DFT results

- delta-GaSe [P63mc]: HSE06@PBE calculated band gap 1.55 eV; vs experiment: GaSe (P63mc): band gap = 3.0 eV (film, 2 layers, 77 K, scanning tunnelling spectroscopy)
- hexagonal RbAu4Al6 [#187]: PBEsol+D3 calculated band gap 0.00 eV
- cubic Ni2VSb [#225]: DFT-PBE calculated band gap 0.00 eV
- CsCl-type CsF [Pm-3m]: DFT-PBEsol calculated band gap 6.07 eV; vs experiment: CsF (NaCl structure, Fm-3m): band gap = 9.8 eV
- monoclinic TiIrSe4 [#10]: DFT (LDA) calculated band gap 0.00 eV
- hexagonal LiS [#189]: DFT-r2SCAN calculated band gap 0.38 eV
- CdSbAlS4 [I-4], at 6 GPa: DFT-PBEsol calculated band gap 0.00 eV
- ilmenite-type ZnSnO3: DFT-PBE calculated band gap 1.51 eV; vs experiment: band gap = 3.7 eV (powder, optical absorption)
- tetragonal ordered Hf0.5Ti0.5O2 [#115], at 3 GPa: DFT-HSE06 calculated band gap 3.90 eV; vs experiment: Hf0.5Ti0.5O2 (orthorhombic, Pbcn): optical gap = 3.42 eV (film, annealed, indirect allowed transition, XPS Hf:Ti 0.38:0.62, optical absorption)
- monoclinic HfSi2O6 [#5], on the lattice of GeSi2O6: DFT-HSE06 calculated band gap 6.96 eV
- tetragonal ordered Zr0.5Hf0.5Se2 [#115]: HSE06@PBE calculated band gap 1.17 eV
- monoclinic ordered W0.5Mo0.5O3 [#6]: PBE0@PBE calculated band gap 3.73 eV
- WSnSe4 [P-6m2], +1.2% biaxial strain in the (0001) plane: rev-vdW-DF2 calculated band gap 0.00 eV
- monoclinic HfSi2N4 [#6]: HSE06@PBE calculated band gap 3.62 eV
- cubic SrTiO3 [#221]: GW (G0W0@PBE) calculated band gap 3.36 eV; vs experiment: band gap = 3.25 eV (cubic perovskite)
- orthorhombic Mo3Ge2Si4 [#42]: DFT-PBEsol calculated band gap 0.00 eV
- hexagonal ordered GaTe0.5Se0.5 [#186], -1.5% biaxial strain in the (0001) plane: PBE0@PBE calculated band gap 1.75 eV; vs experiment: GaTe0.5Se0.5 (alloy, monoclinic, C2/m): band gap = 1.8 eV (nanostructure, photoluminescence)
- tetragonal PbTi2SnO6 [#123]: GLLB-SC calculated band gap 2.37 eV
- LiTaO3 [R-3c], +2% uniaxial strain along [0001], other dimensions held: HSE06@PBE (remark: doubtful: the step to a band edge, which was taken from another method's bands, may not hold here) calculated band gap 5.09 eV; vs experiment: unstrained LiTaO3 (R3c): band gap = 4.7 eV
- tetragonal BaAl2Te4 [#97]: GW (G0W0@PBE) calculated band gap 2.29 eV
- orthorhombic ZrWO5 [#25], at 10 GPa: HSE06@PBE calculated band gap 2.53 eV
- orthorhombic Hf2GeO6 [#71]: DFT-r2SCAN calculated band gap 1.35 eV
- cubic LiH [#225]: GW (G0W0@PBE) calculated band gap 4.85 eV
- Ge2Si [C2/m], +1% biaxial strain in the (001) plane: GW (G0W0@PBEsol) calculated band gap 0.74 eV
- GeSb2S4, sheet: DFT-PBE (remark: doubtful: the gap is so narrow that the bands may be crossed or inverted) calculated band gap 0.13 eV
- orthorhombic ordered BaZr0.5Ti0.5O3 [#38], -1% biaxial strain in the (100) plane: DFT-PBE calculated band gap 2.78 eV; vs experiment: unstrained BaZr0.5Ti0.5O3 (alloy, Pm-3m): band gap = 3.3 eV (diffuse reflectance)
- orthorhombic ScBa2TaO6 [#25]: DFT (LDA) calculated band gap 1.08 eV; vs experiment: ScBa2TaO6 (Fm-3m): band gap = 4.66 eV (powder, diffuse reflectance)
- orthorhombic La2YTaO7 [#65], at 10 GPa: HSE06@PBE calculated band gap 4.58 eV
- monoclinic ordered TiTa0.5Nb0.5W2 [#10]: rev-vdW-DF2 calculated band gap 0.00 eV
- orthorhombic Ta2O5 [#65], -2% uniaxial strain along [010]: HSE06@PBE calculated band gap 3.87 eV; vs experiment: unstrained Ta2O5 (phase not stated): band gap = 3.9 eV
- Zn6S5Te [P3m1]: HSE06@PBE calculated band gap 1.03 eV
- Sn2F3I [Cmcm], +1% uniaxial strain along [100]: HSE06@PBE calculated band gap 3.03 eV